Computed values

Si₃Ge₃N₈ (R3), uniaxially strained by +4.5% along [0001]
functional: MACE-MPA-0 (machine-learned potential)
E_strained − E_unstrained: 23.38 meV per atom
uniaxial stress (tension positive): 15.04 GPa

HfWO5 (Pm)
functional: MACE-MPA-0 (machine-learned potential)
mean atomic volume: 14.6 A^3/atom

D019 Fe₃Sn, nonmagnetic calculation
functional: DFT (PBEsol)
remark: doubtful: it includes the strain energy of another functional's geometry
energy relative to the ferromagnetically initialized state: 368.5 meV per Fe atom

NaGdSSe (R3m)
functional: DFT (PBEsol)
maximum spin magnetic moment on a single atom: 6.774 μ_B

CuNa2SbI6 (P4/m)
functional: DFT (PBE)
formation energy from the elements: -0.64 eV/atom

K2NiF4-type Sr₂SnO₄ (I4/mmm), (001) plane strained biaxially by +0.5%
functional: DFT (PBEsol)
directionally averaged hole effective mass (harmonic mean): 1.305 m0
E_strained − E_unstrained: 0.398 meV per atom
avg. in-plane stress (+ = tension): 1.081 GPa

titanium nitride TiN (P6₃/mmc)
functional: DFT (PBEsol)
mean atomic volume: 9.6 A^3/atom
expt.: TiN (Fm-3m): volume = 9.49 Å³/atom (diffraction)

BaGe₂P₂ (I4/mmm)
functional: DFT (PBEsol)
mean atomic volume: 23.1 A^3/atom
expt.: BaGe2P2 (P42mc): volume = 24.66 Å³/atom (diffraction)

InScBN₃ (Cm)
functional: DFT (PBEsol)
density ρ: 5.187 g/cm^3
average nearest-neighbour interatomic distance: 1.770 Å
unit-cell edge length a: 10.55 Å
b-axis length: 3.124 Å
c-axis lattice parameter: 4.561 Å
angle between the a and c axes of the conventional cell: 115.1 °

Cd₅SeTe₄ (C2/m), at the lattice parameters of Sn₅SeTe₄
functional: DFT (PBE)
remark: doubtful
density of states within about 0.2 eV of the Fermi energy: 0.216 states/eV per atom

zinc-blende GaP (F-43m), +2% uniaxial strain along [110], other dimensions held
functional: PW91
directionally averaged hole effective mass (harmonic mean): 0.209 m0
expt.: unstrained GaP (F-43m): hole mass = 0.6 m_e (weighted average)

MoSSe (P6̄m2), (0001) biaxial strain, ε_∥ = +1.6%, ε_⊥ = 0
functional: HSE06 hybrid DFT
calculated band gap: 0.74 eV
expt.: MoSSe (P3m1): band gap = 1.96 eV (film, 1 layer, 13 K, scanning tunnelling spectroscopy)

Ga₈As₇P (P3m1), (0001) plane strained biaxially by -0.8%
functional: DFT (PBEsol)
calculated smallest direct gap: 0.589 eV

Co-Ni-Al compound CoNiAl₂ (P4/mmm)
functional: PET-OMat-S (machine-learned potential)
mean atomic volume: 11.8 A^3/atom

Ru3HgC (Pm-3m), on the lattice of Fe3HgC
functional: DFT (PBE)
density of states within about 0.2 eV of the Fermi energy: 1.111 states/eV per atom

ruthenium cobalt silicide RuCo₃Si₄ (R3), uniaxially strained by -0.5% along [11̄00]
functional: DFT (PBEsol)
unit-cell edge length a: 6.298 Å
c-axis lattice parameter: 7.808 Å
density ρ: 7.225 g/cm^3
average nearest-neighbour interatomic distance: 2.306 Å
d_min(Ru–first shell): 2.365 Å
distance from ruthenium to the furthest atom in its first coordination sphere: 2.792 Å

Pt₃Ni₅Ge₂Si₂ (P3m1)
functional: r2SCAN meta-GGA
calculated band gap: 0.00 eV

BaHfGe2Cl (Cc), -1.2% uniaxial strain along [100]
functional: DFT (PBEsol)
density of states within about 0.2 eV of the Fermi energy: 0.433 states/eV per atom
E_strained − E_unstrained: 0.834 meV per atom
uniaxial stress (tension positive): -0.636 GPa

ferroelectric orthorhombic HfO₂
functional: DFT (PBE)
calculated smallest direct gap: 4.579 eV
expt.: HfO2 (phase not stated): smallest direct gap = 5.9 eV

potassium manganese sulfide K₂MnS₂ (Ibam), uniaxial [100] strain of +1.6%, laterally clamped
functional: DFT (PBEsol)
net magnetization: 1.00 μB per atom

gallium aluminum oxide GaAlO₃ (R3c)
functional: DFT (PBEsol)
unit-cell edge length a: 4.890 Å
c-axis lattice parameter: 13.20 Å
density ρ: 5.273 g/cm^3
average nearest-neighbour interatomic distance: 1.885 Å
d_min(Ga–first shell): 1.916 Å
distance from gallium to the furthest atom in its first coordination sphere: 2.095 Å

Rb2SbNbO6 (Fm-3m)
functional: GW (G₀W₀@PBE)
calculated band gap: 3.49 eV

magnesium oxide MgO (Fm3̄m)
functional: PW91
conduction-band effective mass: 0.34 m0

indium telluride InTe, nanosheet, at the lattice parameters of InSe
functional: DFT (PBE)
VBM depth below vacuum: 4.88 eV

zirconium titanium nitride Zr₃TiN₂ (Pm), (010) plane strained biaxially by -2.4%
functional: DFT (PBEsol)
density of states within about 0.4 eV of the Fermi energy: 0.548 states/eV per atom
E_strained − E_unstrained: 22.43 meV per atom
avg. in-plane stress (+ = tension): -10.27 GPa

CsPbI3 (I4/mcm)
functional: DFT (PBE)
remark: doubtful: it includes the strain energy of another functional's geometry
relative energy vs. the Pnma polymorph: 14.59 meV per atom

IrPtO4 (P-3m1), +0.8% biaxial strain in the (0001) plane
functional: WC
density of states within about 0.2 eV of the Fermi energy: 0.450 states/eV per atom

Ta2W2Se5Te3 (P3m1), +1.5% biaxial strain in the (0001) plane
functional: rev-vdW-DF2
calculated band gap: 0.00 eV

HfZrN2 (C2/m), C2/m order with 58% unlike pairs
functional: DFT (PBE)
density of states within about 0.4 eV of the Fermi energy: 0.320 states/eV per atom
energy measured from that of the C2/m ordering with an unlike-pair fraction of 50%: -0.488 meV per atom

AlGaB₄N₆ (Pm)
functional: HSE06@PBE
calculated band gap: 4.21 eV

Sc-Ag-Sn compound Sc₂AgSn (F4̄3m), at the lattice parameters of Li₂AgSn
functional: MACE-MPA-0 (machine-learned potential)
minimum optical phonon frequency ω_min at the Γ point (imaginary modes negative): 140.3 1/cm

titanium vanadium oxide TiVO₄ (Imm2)
functional: r2SCAN+D3(BJ)-ATM
calculated band gap: 0.00 eV